Computed values

crystal; space group; system; method; remark; result; measured
trigonal PtBi2; P31m; In_Bi center (site 2 of 3), substitution level 1/18; WC; -; electronic DOS in a window of about ±0.4 eV centered on the Fermi energy 0.413 states/eV per atom; -
montroydite (HgO); Pnma; P substituting for O, 1 in 16; LDA; doubtful: it includes the strain energy of another functional's geometry; substitution energy 2.36 eV; -
rutile VO2; P42/mnm; (100) surface, 11.3 Å film; LDA; -; work function φ 5.94 eV; VO2 (P21/c): work function 4.81 eV
CoSi2; I4/mmm; Ga_Si center, +1% biaxial strain in the (001) plane, 1/16 doping; MACE-MPA-0 (machine-learned potential); -; substitution energy 0.51 eV; -
zinc-blende GaP; F-43m; (110) surface, 15.4 Å film; PBE; -; conduction band minimum below the vacuum level 4.20 eV; electron affinity 3.74 eV ((110) face, photoemission ionisation energy less the band gap)
TiSO; Cmmm; -; PBEsol; doubtful: the cell and its end members may not have kept one structure; excess enthalpy over a mechanical mixture of P42/mnm TiO2 and P42/mnm TiS2 83.78 meV per atom; -
WC-type MoN; P-6m2; (11-20) surface, 8.6 Å film; PBE; -; work function φ 4.35 eV; MoN (phase not stated): work function 5.33 eV (capacitor top electrode material)
HfZrGeSnO8; I-4; Li_i^{0} center, 24 atoms/cell; r2SCAN; -; "calculated max. energy gap near E_F 3.509 eV; calculated E_LUMO − E_HOMO 0.000 eV"; -